Calculated properties

r2SCAN run on Al4PtRh3 [Pmmm] finished: unit-cell parameter a = 3.194 Å, cell length b = 4.116 Å, lattice parameter c = 8.228 Å, mass per unit volume = 9.390 g/cm3, ⟨d_NN⟩ = 2.586 Å, minimum first-shell distance around Al = 2.569 Å
r2SCAN run on RhTeS2 [C2/m], +2.4% biaxial strain in the (001) plane finished: unit-cell parameter a = 6.340 Å, cell length b = 3.652 Å, lattice parameter c = 7.859 Å, mass per unit volume = 5.572 g/cm3, ⟨d_NN⟩ = 2.462 Å, minimum first-shell distance around Rh = 2.398 Å
r2SCAN run on SrBaK2I6 [R3], -1% equibiaxial strain in (0001) finished: unit-cell parameter a = 8.663 Å, lattice parameter c = 23.22 Å, mass per unit volume = 3.514 g/cm3, ⟨d_NN⟩ = 3.346 Å, minimum first-shell distance around Ba = 3.419 Å, longest Ba bond length in the first coordination shell = 3.478 Å
HSE06 run on stannite-type silver zinc tin sulfide, -0.5% equibiaxial strain in (110) finished: unit-cell parameter a = 5.513 Å, lattice parameter c = 12.16 Å, mass per unit volume = 4.746 g/cm3, ⟨d_NN⟩ = 2.420 Å, minimum first-shell distance around Ag = 2.555 Å, longest Ag bond length in the first coordination shell = 2.559 Å; vs measured: unstrained Ag2ZnSnS4 (pirquitasite, I-4): density = 4.822 g/cm³ (X-ray density, natural mineral); unstrained Ag2ZnSnS4 (pirquitasite, stannite type, I-42m): a = 5.786, c = 10.829 Å
r2SCAN run on Sn2Si3Ge3 [Pm] finished: unit-cell parameter a = 6.763 Å, cell length b = 4.080 Å, lattice parameter c = 7.081 Å, mass per unit volume = 4.586 g/cm3, ⟨d_NN⟩ = 2.447 Å, angle between the a and c axes of the conventional cell = 90.01 °
r2SCAN run on Co4LuY3 [Cm] finished: unit-cell parameter a = 8.187 Å, cell length b = 7.683 Å, lattice parameter c = 5.406 Å, mass per unit volume = 7.146 g/cm3, ⟨d_NN⟩ = 2.517 Å, angle between the a and c axes of the conventional cell = 112.2 °
r2SCAN run on GaSc2N3 [P-3m1], +0.5% equibiaxial strain in (0001) finished: unit-cell parameter a = 3.159 Å, lattice parameter c = 7.540 Å, mass per unit volume = 5.140 g/cm3, ⟨d_NN⟩ = 2.203 Å, minimum first-shell distance around N = 2.172 Å, longest N bond length in the first coordination shell = 2.246 Å
r2SCAN run on Be7CdS5Se3 [P3m1] finished: unit-cell parameter a = 3.590 Å, lattice parameter c = 23.87 Å, mass per unit volume = 3.569 g/cm3, ⟨d_NN⟩ = 2.160 Å, minimum first-shell distance around Be = 2.083 Å, longest Be bond length in the first coordination shell = 2.227 Å
HSE06+D3 run on sulphur [Cmme] finished: unit-cell parameter a = 3.849 Å, cell length b = 10.13 Å, lattice parameter c = 5.374 Å, mass per unit volume = 2.033 g/cm3, ⟨d_NN⟩ = 1.860 Å, minimum first-shell distance around S = 1.860 Å; vs measured: S (octahedral (orthorhombic), Fddd): density = 2.07 g/cm³ (273 K)
r2SCAN run on In3PAsSb [P3m1] finished: unit-cell parameter a = 4.375 Å, lattice parameter c = 10.75 Å, mass per unit volume = 5.330 g/cm3, ⟨d_NN⟩ = 2.634 Å
r2SCAN run on MoTaN [P4/nmm] finished: unit-cell parameter a = 3.076 Å, lattice parameter c = 7.821 Å, mass per unit volume = 13.06 g/cm3, ⟨d_NN⟩ = 2.194 Å; vs measured: a = 3.081, c = 7.8 Å (diffraction)
r2SCAN run on SnPbSeS [Pmm2], +3% equibiaxial strain in (100) finished: unit-cell parameter a = 4.136 Å, cell length b = 6.202 Å, lattice parameter c = 8.908 Å, mass per unit volume = 6.350 g/cm3, ⟨d_NN⟩ = 2.830 Å, minimum first-shell distance around Sn = 2.697 Å
r2SCAN run on WNbC [P3m1] finished: unit-cell parameter a = 3.094 Å, lattice parameter c = 4.780 Å, mass per unit volume = 12.10 g/cm3, ⟨d_NN⟩ = 2.144 Å
r²SCAN+rVV10 run on TlWOBr4 [C2/m], +0.8% equibiaxial strain in (100) finished: unit-cell parameter a = 12.92 Å, cell length b = 3.812 Å, lattice parameter c = 7.837 Å, mass per unit volume = 6.571 g/cm3, ⟨d_NN⟩ = 2.455 Å, minimum first-shell distance around Tl = 3.310 Å
r2SCAN run on double perovskite strontium aluminum niobate, +3% uniaxial strain parallel to [111] finished: unit-cell parameter a = 7.834 Å, mass per unit volume = 5.408 g/cm3, ⟨d_NN⟩ = 2.095 Å, minimum first-shell distance around Sr = 2.736 Å, longest Sr bond length in the first coordination shell = 2.821 Å, avg. transverse strain ε_T = -0.625 %; vs measured: unstrained Sr2AlNbO6 (Fm-3m): a = 7.779 Å (295 K, X-ray powder diffraction)
r2SCAN run on AlGa3Ca2 [Cm] finished: unit-cell parameter a = 10.56 Å, cell length b = 4.522 Å, lattice parameter c = 7.383 Å, mass per unit volume = 4.114 g/cm3, ⟨d_NN⟩ = 2.778 Å, angle between the a and c axes of the conventional cell = 133.6 °
r2SCAN run on WTaCN [Pmm2] finished: unit-cell parameter a = 2.855 Å, cell length b = 2.932 Å, lattice parameter c = 5.070 Å, mass per unit volume = 15.29 g/cm3, ⟨d_NN⟩ = 2.210 Å
r2SCAN run on MgV2Ga4 [I4/mmm] finished: unit-cell parameter a = 6.457 Å, lattice parameter c = 5.170 Å, mass per unit volume = 6.242 g/cm3, ⟨d_NN⟩ = 2.636 Å
r2SCAN run on V7Cr [I4/mmm], +3% biaxial strain in the (001) plane finished: unit-cell parameter a = 4.306 Å, lattice parameter c = 11.48 Å, mass per unit volume = 6.373 g/cm3, ⟨d_NN⟩ = 2.578 Å, minimum first-shell distance around Cr = 2.573 Å, longest Cr bond length in the first coordination shell = 2.573 Å
r2SCAN run on NbTaSi3C5 [P3m1], external pressure of 6 GPa finished: unit-cell parameter a = 3.157 Å, lattice parameter c = 13.44 Å, mass per unit volume = 5.985 g/cm3, ⟨d_NN⟩ = 1.922 Å, minimum first-shell distance around Ta = 2.012 Å, longest Ta bond length in the first coordination shell = 2.130 Å
r2SCAN run on AlZn2BaSi [Fmm2] finished: unit-cell parameter a = 6.310 Å, cell length b = 6.312 Å, lattice parameter c = 10.77 Å, mass per unit volume = 5.002 g/cm3, ⟨d_NN⟩ = 2.767 Å, average bond length from Si to its 5 closest atoms = 2.613 Å
r2SCAN run on magnesium metavanadate [C2/m] finished: unit-cell parameter a = 9.755 Å, cell length b = 3.445 Å, lattice parameter c = 7.016 Å, mass per unit volume = 3.161 g/cm3, ⟨d_NN⟩ = 1.732 Å, angle between the a and c axes of the conventional cell = 98.07 °; vs measured: a = 9.296, b = 3.5, c = 6.741 Å (monoclinic brannerite-type, powder XRD, on the paper's own axes)
HSE06 run on Zn7Se4S2Te [Cm] finished: unit-cell parameter a = 28.73 Å, cell length b = 4.023 Å, lattice parameter c = 5.672 Å, mass per unit volume = 4.988 g/cm3, ⟨d_NN⟩ = 2.417 Å, angle between the a and c axes of the conventional cell = 101.4 °
r2SCAN run on ZnMg5O6 [P-4m2] finished: unit-cell parameter a = 5.574 Å, lattice parameter c = 5.564 Å, mass per unit volume = 2.718 g/cm3, ⟨d_NN⟩ = 1.965 Å, minimum first-shell distance around Zn = 1.988 Å, longest Zn bond length in the first coordination shell = 1.988 Å